VOTe (Cmmm), on the lattice of TaOTe by PBE => net magnetic moment 0.5 μB per atom
manganese diboride (P6/mmm, No. 191), biaxially strained by -2.4% in the (11-20) plane by r2SCAN (remark: not the ground state) => net magnetic moment 0.9 μB per atom [experiment: unstrained MnB2 (P6/mmm): saturation moment per atom = 0.19 μB (per Mn atom, corrected for Mn3B4 impurity)]
CoPd (Pm-3m, No. 221) by SCAN => net magnetic moment 1.2 μB per atom [experiment: CoPd (alloy, Fm-3m): saturation moment per atom = 1.165 μB (magnetic induction)]
BiFeO3 (P4mm), on the lattice of BiRuO3 by PBE+U => net magnetic moment 1.0 μB per atom [experiment: BiFeO3 (perovskite): saturation moment per atom = 0.01 μB (in a saturating field, 5 K, weak ferromagnetism of canted antiferromagnet, epitaxial film, SQUID magnetometry)]